DFT results

| Crystal | Symmetry | System | experimental value | Method | Result |
|---|---|---|---|---|---|
| rhombohedral Ti2GeN | #166 | (11-20) surface, d_slab = 9.0 Å | - | HSE06 hybrid DFT | electronic density of states near the Fermi level (within about 0.2 eV) 0.466 states/eV per atom |
| orthorhombic ZrPtGe | #62 | - | volume = 16.91 Å³/atom (295 K, diffraction) | GGA-PBEsol | mean atomic volume 16.8 Å³/atom |
| wolframite-type ScNbO4 | P2/c | (010) surface, 17.0 Å film | - | DFT-LDA | ionisation energy 7.14 eV |
| tetragonal Sr3PbTe4 | #123 | neutral Sr_Pb center, simulation box of 32 atoms | - | WC | calculated largest eigenvalue gap in the neighborhood of the Fermi level 1.511 eV; calculated energy gap between occupied and unoccupied states 1.511 eV |
| YAgS2 | P2/m | - | - | GGA-PBEsol | polycrystalline transverse sound velocity 2.176 km/s; ΘD (elastic) 258.2 K |
| orthorhombic SrCa3AgPd3 | #25 | - | - | GGA-PBEsol | calculated band gap 0.00 eV |
| monoclinic Mg2PdAu6 | #12 | (010) surface, d_slab = 5.9 Å | - | rev-vdW-DF2 | work function 4.91 eV |
| Cu2Sn3 | - | (0001)-cut slab, ~13 Å thick, outermost Sn replaced by In | - | GGA-PBEsol | average nearest-neighbor distance 2.613 Å; vertical height h between the lowest and highest atoms 10.73 Å; nearest-neighbor distance between a substituted site and the rest of the film 2.685 Å |